DFT (PBEsol) predicts that Ni$_{Au}$ in Cu$_2$AuSbS$_4$ in I$\bar{4}$2m (1 in 4) has a D(E) averaged from about 0.4 eV below to about 0.4 eV above E$_F$ of 0.412 states/eV per atom.
DFT (r2SCAN) predicts that L12 Cu$_3$Ag in Pm$\bar{3}$m has a lattice constant a of 3.731 Å, a D$_{calc}$ of 9.546 g/cm^3, a mean distance to the closest neighbouring atom of 2.638 Å and a shortest interatomic distance of 2.638 Å.
DFT (r2SCAN) predicts that gadolinium monosilicide in Pnma has a D(E) averaged from about 0.2 eV below to about 0.2 eV above E$_F$ of 0.598 states/eV per atom, a spin polarization P close to the Fermi level of -35.68 % and a maximum spin magnetic moment on a single atom of 7.307 μB.
WC predicts that Ni$_{Co}$ in Ga$_4$CoCa in P2$_1$/m (1 in 4) (remark: doubtful: it includes the strain energy of another functional's geometry) has a ΔE$_{sub}$ of -0.49 eV.
DFT (PBEsol) gives zirconium monoarsenide in Fm$\bar{3}$m a D(E) averaged from about 0.4 eV below to about 0.4 eV above E$_F$ of 0.512 states/eV per atom and a Γ-point frequency of the computational cell's topmost phonon branch of 242.2 cm^-1.
hybrid DFT (HSE06) gives the (100) surface of K3F2Br in Immm (4.3 Å film) a calculated direct gap E$_g$,dir of 5.160 eV.
DFT (r2SCAN) predicts that a (010)-oriented film of In$_6$Mg$_5$Sr (about 7 Å thick ({110} on the underlying tetragonal axes), with Ga for the outermost In) has a workfunction of 3.80 eV.
HSE06+D3(BJ) gives Ti$_{Zr}^{0}$ (site 2 of 2) in Sn$_2$TiZr$_2$Se$_{10}$ in P3m1 (45-atom cell) a calculated widest band gap in the vicinity of the Fermi level of 0.764 eV and a calculated energy gap between occupied and unoccupied states of 0.764 eV.
DFT (r2SCAN) gives W$_{Hf}$ (8-fold site) in In$_3$Hf$_5$ in P6$_3$/mcm (1 in 20) a lattice constant a of 8.378 Å, a lattice constant c of 5.737 Å, a mean dopant–neighbour distance over the 8 closest atoms of 2.866 Å and a per-atom volume change ΔV/V$_0$ of -1.364 %.
hybrid DFT (HSE06) gives diamond cubic silicon(311) in Fd$\bar{3}$m (9.8 Å film, hydrogen-capped) a calculated E$_{gap}$ of 1.92 eV. Experimentally, bulk Si (diamond cubic, Fd-3m) has a band gap of 1.1 eV.
DFT (r2SCAN) predicts that In$_2$NAs(110) in Pmc2$_1$ (16.9 Å film) has an E$_{vac}$ − E$_{CBM}$ of 4.75 eV.
DFT (PBEsol) gives In substituting for Ga (site 1 of 3) in Ga3Al4P6As in Cm (1 in 9) a ΔE$_{sub}$ of 0.46 eV.
DFT (PBEsol) gives V$_{Cu}^{0}$ in Al$_4$CuRu in P4/mmm (24-atom cell, from the pure elements) a formation enthalpy of 1.01 eV.
HSE06+D3(BJ) predicts that a nanosheet of Ga$_4$In$_2$Te$_3$S$_3$ in Cm (2 layers) (remark: doubtful) has a VBM depth below vacuum of 6.05 eV.
hybrid DFT (HSE06) gives V$_{N}^{0}$ (site 2 of 8) in In$_3$Sc$_4$YN$_8$ in Pm (32-atom cell, from the pure elements) (remark: doubtful: it includes the strain energy of another functional's geometry) a formation enthalpy of 3.54 eV.
SevenNet-l3i5 (machine-learned potential) gives Zr substituting for Nb (8-fold site) in Nb3Ru4In in R-3m (1 in 12) a ΔE$_{sub}$ of -0.83 eV.
hybrid DFT (HSE06) predicts that Ta$_2$CN(11$\bar{2}$0) in P$\bar{6}$m2 (4.5 Å film) (remark: doubtful: it includes the strain energy of another functional's geometry) has a surface formation energy of 3.17 J/m2.
r2SCAN50+SOC predicts that Th2S3-type titanium(III) oxide has a calculated energy gap between occupied and unoccupied states of 3.642 eV.
MACE-MPA-0 (machine-learned potential) predicts that Au$_2$PrSi$_2$(100) in I4/mmm (4.2 Å film) has a surface formation energy of 0.95 J/m2.
TPSS gives V$_{Ni}^{0}$ in perovskite potassium nickel trifluoride in Pm$\bar{3}$m (40-atom cell, from the pure elements) (remark: doubtful: it includes the strain energy of another functional's geometry) a formation enthalpy of 2.86 eV.
DFT (PBEsol) gives a (111)-oriented film of La$_6$CSb$_2$ (about 12 Å thick (on the ordered crystal's own axes)) a lattice constant a of 7.050 Å, a mean distance to the closest neighbouring atom of 2.705 Å and a thickness between the outermost atoms of 8.615 Å.
GAM gives Bi substituting for Sb in AuSb in R-3m (1 in 14) a D(E) averaged from about 0.4 eV below to about 0.4 eV above E$_F$ of 0.470 states/eV per atom.
PET-OMat-S+D3(BJ) (machine-learned potential) predicts that V$_{S}^{0}$ in SrH$_2$S$_2$ in P$\bar{3}$m1 (45-atom cell, from the pure elements) has a formation enthalpy of 2.31 eV.
DFT (r2SCAN) gives Zr5Te4 in I4/m a lattice constant a of 10.86 Å and a lattice constant c of 3.882 Å. In the lab, it shows a = 10.766, c = 3.842 Å (293 K, diffraction).